{"compound": "rhombohedral iridium aluminum fluoride (IrAlF6)", "space_group": "R-3", "system": "(10-10) surface, d_slab = 4.3 Å", "method": "DFT (r2SCAN)", "calculated minimum vertical band gap [eV]": 1.339}
{"compound": "rhombohedral SnGe3S2Se2", "space_group": "R3m", "system": "(11-20) surface, d_slab = 7.8 Å", "method": "HSEsol", "calculated minimum vertical band gap [eV]": 1.298}
{"compound": "tetragonal SrBiSe2F", "space_group": "P4/nmm", "system": "atomically thin sheet, 2-layer slab", "method": "rVV10", "calculated minimum vertical band gap [eV]": 0.480}
{"compound": "rhombohedral scandium(III) selenide", "space_group": "R-3m", "method": "HSE06+D3", "calculated minimum vertical band gap [eV]": 2.817, "measured": "Sc2Se3 (Fddd): band gap 2.13 eV"}
{"compound": "Y5SbBi4", "space_group": "Immm", "system": "(100) surface, 4.4 Å film", "method": "hybrid DFT (HSE06)", "calculated minimum vertical band gap [eV]": 1.043}
{"compound": "cubic cesium barium iridium hydride (CsBaIrH6)", "space_group": "F-43m", "system": "(110) surface, d_slab = 8.8 Å", "method": "hybrid DFT (HSE06)", "calculated minimum vertical band gap [eV]": 3.492}
{"compound": "tetragonal Pb2OF2", "space_group": "P42/nmc", "system": "(100) surface, d_slab = 16.3 Å", "method": "DFT (PBEsol)", "calculated minimum vertical band gap [eV]": 3.084}
{"compound": "Pb3S2Se", "space_group": "C2/c", "system": "(010) surface, 12.7 Å film", "method": "sX-LDA", "calculated minimum vertical band gap [eV]": 1.354}
{"compound": "tetragonal BaHgAsF", "space_group": "P4/nmm", "system": "(100) surface, d_slab = 8.9 Å", "method": "TM", "calculated minimum vertical band gap [eV]": 0.797}
{"compound": "β-NaFeO2-type magnesium tin nitride", "method": "HISS", "calculated minimum vertical band gap [eV]": 3.073, "measured": "MgSnN2 (alloy, Fm-3m): band gap 2.3 eV"}
{"compound": "rhombohedral Ca2AuO2Br", "space_group": "R-3m", "system": "(11-20) surface, d_slab = 5.7 Å", "method": "DFT (PBEsol)", "calculated minimum vertical band gap [eV]": 2.108}
{"compound": "baddeleyite-type TaNO", "system": "(100) surface, d_slab = 9.8 Å", "method": "hybrid DFT (HSE06)", "calculated minimum vertical band gap [eV]": 2.735, "measured": "bulk TaNO (P21/c): smallest direct gap 2.67 eV (powder, optical)"}
{"compound": "Hf2ZrS3Se3", "space_group": "P31m", "system": "sheet, 2 layers", "method": "HSE06+D3", "remark": "doubtful: the run may have ended in a false, metastable or unconverged electronic or spin state", "calculated minimum vertical band gap [eV]": 2.264}
{"compound": "tetragonal rubidium sodium selenide (RbNaSe)", "space_group": "P4/nmm", "system": "(100) surface, d_slab = 12.0 Å", "method": "hybrid DFT (HSE06)", "calculated minimum vertical band gap [eV]": 2.550}
{"compound": "cubic scandium chromium hydride (Sc2CrH6)", "space_group": "Fm-3m", "system": "(111) surface, d_slab = 11.2 Å", "method": "hybrid DFT (HSE06)", "calculated minimum vertical band gap [eV]": 1.615}
{"compound": "trigonal aluminum gallium nitride (AlGaN2)", "space_group": "P3m1", "system": "(11-20) surface, d_slab = 7.9 Å", "method": "WC", "calculated minimum vertical band gap [eV]": 2.170}
{"compound": "monoclinic magnesium tantalum nitride (Mg2TaN3)", "space_group": "C2/c", "system": "(110) surface, d_slab = 14.9 Å", "method": "hybrid DFT (HSE06)", "calculated minimum vertical band gap [eV]": 2.962}
{"compound": "orthorhombic yttrium(III) telluride", "space_group": "Fddd", "system": "(010) surface, d_slab = 12.1 Å", "method": "hybrid DFT (HSE06)", "calculated minimum vertical band gap [eV]": 1.512}
{"compound": "tetragonal cesium hydrosulfide", "space_group": "I4/m", "system": "(101) surface, d_slab = 12.0 Å", "method": "hybrid DFT (HSE06)", "calculated minimum vertical band gap [eV]": 4.125}
{"compound": "trigonal lanthanum lutetium oxide", "space_group": "P3m1", "method": "SCAN", "calculated minimum vertical band gap [eV]": 4.825, "measured": "LaLuO3 (Pnma): optical gap 5.6 eV (at an unstated temperature, on a single crystal)"}
{"compound": "TlHfS2Cl", "space_group": "P21/m", "method": "MS1", "calculated minimum vertical band gap [eV]": 1.743}
{"compound": "orthorhombic strontium calcium phosphide (Sr2CaP4)", "space_group": "Fdd2", "system": "(010) surface, d_slab = 4.3 Å", "method": "SCAN", "calculated minimum vertical band gap [eV]": 1.634}
{"compound": "antifluorite dimagnesium carbide", "system": "(111) surface, d_slab = 15.7 Å", "method": "HSE12s", "calculated minimum vertical band gap [eV]": 1.391}
{"compound": "monoclinic indium aluminum arsenide (InAl2As3)", "space_group": "Cc", "system": "(010) surface, d_slab = 6.2 Å", "method": "HSE03", "calculated minimum vertical band gap [eV]": 1.049}